First-principles data

As measured, unstrained TeO2 (paratellurite, P41212) has a static permittivity of 23.44 (single crystal, 300 K). r2SCAN gives gamma-TeO2 (-3.6% uniaxial strain parallel to [100]) a static dielectric constant κ of 16.2. r2SCAN gives Mg5S3SeTe [Imm2, orthorhombic] (sheared by +2.25% between the [100] and [010] axes) a static dielectric constant κ of 6.7. PBEsol predicts that CuAgGa2Br8 [C2] (at 1.5 GPa) has a static dielectric constant κ of 6.0. PBEsol predicts that CuPS3 [P4_2/mnm, tetragonal] (+3.6% uniaxial strain parallel to [001]) (remark: doubtful) has a static dielectric constant κ of 9.9. r2SCAN gives Zn4CdMgSe2Te4 [C222, orthorhombic] (sheared by +3.6% between the [100] and [010] axes) a static dielectric constant κ of 10.1. r2SCAN gives Cd3ZnS4 [P-43m] a static dielectric constant κ of 9.1. PBEsol gives GaInZnSe3Te [P1, triclinic] (remark: doubtful) a static dielectric constant κ of 11.9. r2SCAN predicts that TiGeO4 [I-4m2] (on the lattice of TiSnO4) (remark: doubtful: two programs disagree under PBEsol) has a static dielectric constant κ of 35.7. r2SCAN+D3(BJ)-ATM predicts that NaBC [P6_3/mmc, hexagonal] ((0001) plane strained biaxially by +3%) has a static dielectric constant κ of 11.3. In the lab, unstrained AlP (F-43m) shows a static permittivity of 9.8 (compilation). PBEsol gives zincblende AlP (uniaxially strained by +3.6% along [111], zero transverse strain) a static dielectric constant κ of 10.8. r2SCAN+D4 predicts that chalcopyrite CuBS2 has a static dielectric constant κ of 9.0. PBEsol gives InSr2NaI2Br4 [P1, triclinic] a static dielectric constant κ of 9.4. r2SCAN predicts that HfAg3KSe4 [P-43m, cubic] has a static dielectric constant κ of 6.1. When unstrained ZnP2 (P21/c) is measured, the static permittivity is 9.3 (along c). r2SCAN predicts that tetragonal ZnP2 (sheared by +1.5% between the [001] and [100] axes) has a static dielectric constant κ of 9.9. r2SCAN predicts that TlKRb2Cl4 [P2/m, monoclinic] has a static dielectric constant κ of 7.3. PBEsol gives Pt3Ti3GeSi2 [Imm2, orthorhombic] (remark: doubtful) a static dielectric constant κ of 23.4. PBEsol predicts that CdMg3ZnS2Te3 [Cm] (-1.6% biaxial strain in the (001) plane) (remark: doubtful) has a static dielectric constant κ of 9.2. r2SCAN gives BaNaSF [P4/nmm, tetragonal] a static dielectric constant κ of 10.8. r2SCAN gives beta-TaNO a static dielectric constant κ of 25.2. In experiments on unstrained SiC (α, P63mc), the static permittivity is 9.7 (298 K). PBEsol predicts that 10H-SiC [P3m1] (+1% uniaxial strain along [0001], other dimensions held) has a static dielectric constant κ of 10.7. r2SCAN gives NaLiIn2O4 [I-4] a static dielectric constant κ of 7.2. r2SCAN gives KNaLiVS4 [I-4] (on the lattice of KNaLiVSe4) a static dielectric constant κ of 12.7. PBEsol gives Ca2RbCsSb2 [P4mm, tetragonal] a static dielectric constant κ of 11.7. r2SCAN gives TlY2CsSe4 [P-6m2, hexagonal] (+1% uniaxial strain parallel to [0001]) a static dielectric constant κ of 14.7. PBEsol gives TiZrCa2O6 [C2/m, monoclinic] (remark: doubtful: two programs disagree under PBEsol) a static dielectric constant κ of 100.2. PBEsol gives Sc4GaAlN6 [Amm2] (remark: doubtful) a static dielectric constant κ of 100.2. PBEsol gives ScInB2N4 [I-42m, tetragonal] a static dielectric constant κ of 16.4. PBEsol predicts that In2GeI4 [C2/m, monoclinic] (remark: doubtful) has a static dielectric constant κ of 40.5. PBEsol predicts that BeZnS2 [P-4m2] has a static dielectric constant κ of 8.3. PBEsol predicts that GaCuCl4 [I-4, tetragonal] has a static dielectric constant κ of 5.0. r2SCAN predicts that HgPbNa2Cl6 [R3, rhombohedral] (uniaxially strained by +1.5% along [1-100], zero transverse strain) has a static dielectric constant κ of 13.0. r2SCAN predicts that SrPbF6 [P312] has a static dielectric constant κ of 6.4.